rhombohedral Pb₂Hg₂Se₃Te in R3m, #160 by N12-SX → computed Eg 0.73 eV
tetragonal SiGe₄C in I4̄m2, #119, P = 3 GPa by DFT (PBEsol) (remark: without LO-TO splitting) → maximum zone-center phonon frequency (no LO-TO splitting) 542 cm-1
hexagonal WNb₃C₄ in P6̄m2, #187 by PET-OMAD-S (machine-learned potential) → enthalpy of formation -0.27 eV per atom
orthorhombic KRbZnSe₂ in Ima2, #46 by r²SCAN+D3(BJ) (remark: doubtful) → mh* (harmonic average over directions) 1.623 m0
tetragonal ZnSc₃Ru₂ in P4/mmm, #123 by PET-OMat-S (machine-learned potential) → enthalpy of formation -0.53 eV per atom
tetragonal Pd₅Ge₂Si₃ in P4/mmm, #123 by r²SCAN+rVV10 → average DOS within approximately ±0.2 eV of the Fermi level 0.406 states/eV per atom
monoclinic WInO₄ in P2₁/c, #14, -3.6% [100] uniaxial strain by SevenNet-0 (machine-learned potential) → strain energy per atom 3.478 meV atom⁻¹, uniaxial tensile stress (negative in compression) -2.624 GPa
double perovskite Ba₂CaWO₆ in Fm3̄m, #225 by GW (G0W0 from PBEsol) → computed Eg 4.42 eV; vs experiment: Ba2CaWO6 (I4/m): optical gap = 3.6 eV (at room temperature, from the onset of optical absorption)
cubic perovskite CaFeO₃ in Pm3̄m, #221 by MS-B86bl → V/N 10.8 Å3/atom
Zr3Ga in Pm-3n by PET-OMAD-S (machine-learned potential) → Voigt–Reuss–Hill shear modulus 41.17 GPa, Hill Young's modulus EH 108.2 GPa, C11 185.3 GPa, C12 52.34 GPa, C44 29.57 GPa, Poisson's ratio νH in the Hill approximation 0.314
orthorhombic Na₂GeBr₄ in Cmmm, #65 by DFT (LDA) → computed minimum direct band gap 2.881 eV
tetragonal CaPdZnGa₂ in I4̄m2, #119 by PET-OMat-S (machine-learned potential) → Voigt–Reuss–Hill shear modulus 13.76 GPa, Hill Young's modulus EH 38.59 GPa, C11 86.69 GPa, C12 41.37 GPa, C13 62.73 GPa, C33 98.36 GPa
rhombohedral CuCrSe₂ in R3m, #160, P = 10 GPa by DFT (r2SCAN) → V/N 17.3 Å3/atom; vs experiment: CuCrSe2 (R3m) at ambient pressure: volume = 18.89 Å³/atom (diffraction)
trigonal ZrTi₃Sb₂P₂ in P3m1, #156 by r²SCAN+SOC → average DOS within approximately ±0.2 eV of the Fermi level 0.326 states/eV per atom
triclinic As₄O₂SeS₃ in P1, #1 by HSE06+D3(BJ) → enthalpy of formation -0.48 eV per atom
rhombohedral Sc₃S₂ in R3̄m, #166, +2.4% [0001] uniaxial strain by HISS → computed Eg 0.00 eV
NaCl-type GeSe by DFT (LDA) → V/N 21.0 Å3/atom; vs experiment: GeSe (Pnma): volume = 22.91 Å³/atom (diffraction)
HfNbMo2 in Pm, on the lattice of TiNbMo2 by DFT (PBEsol) → intrinsic resistivity at 300 K 11.9 uOhm cm
trigonal Nb₂Ru in P3̄m1, #164, P = 2 GPa by DFT (PBEsol) → V/N 15.9 Å3/atom
Rb2NaTa3O9 in P-3m1, on the lattice of K2NaTa3O9 by hybrid DFT (HSE06) → computed Eg 3.60 eV
tetragonal FrRb₃Te₂ in P4̄m2, #115 by HSE03 → V/N 55.2 Å3/atom
YLu3Zr2P6 in Amm2 by DFT (PBEsol) (remark: doubtful: it relaxed to a cell whose proportions differ from the given one's by over 8%) → enthalpy of formation -1.57 eV per atom
tetragonal NaLi₂AgI₄ in I4̄2m, #121, -1.5% [110] uniaxial strain by MACE-MPA-0 (machine-learned potential) → strain energy per atom 0.207 meV atom⁻¹, uniaxial tensile stress (negative in compression) -0.120 GPa
orthorhombic Cd₃SnSe₂Te₂ in Fmm2, #42 by DFT (LDA) → computed Eg 0.00 eV
hexagonal Y₂ScAl₆ in P6/mmm, #191 by PET-OMAD-S (machine-learned potential) → bulk modulus B0 73 GPa
orthorhombic Be₂SnZn₂Te₅ in Imm2, #44 by optB88-vdW → V/N 28.6 Å3/atom
FeCuO in P4/nmm by PBEsol+DMFT (remark: not the ground state) → computed Eg 0.00 eV
Pd2InGa in P4/mmm by DFT (PBEsol) → enthalpy of formation -0.57 eV per atom
monoclinic YSc₂In₂N₅ in Cm, #8, (001) in-plane biaxial strain of +1.5% by DFT (PBEsol) → strain energy per atom 5.924 meV atom⁻¹, average in-plane stress (tensile positive) 4.955 GPa
triclinic AlIn₃P₂AsSb in P1, #1, +1% [010] uniaxial strain by DFT (PBEsol) → computed Eg 0.43 eV
rhombohedral Ag₂SrCdCl₆ in R3, #146 by MACE-MPA-0 (machine-learned potential) → V/N 27.1 Å3/atom
monoclinic GaAlAs₂ in P2₁/m, #11 by DFT (r2SCAN) → S-wave velocity of the polycrystalline material 3.122 km s⁻¹, θD^el 360.5 K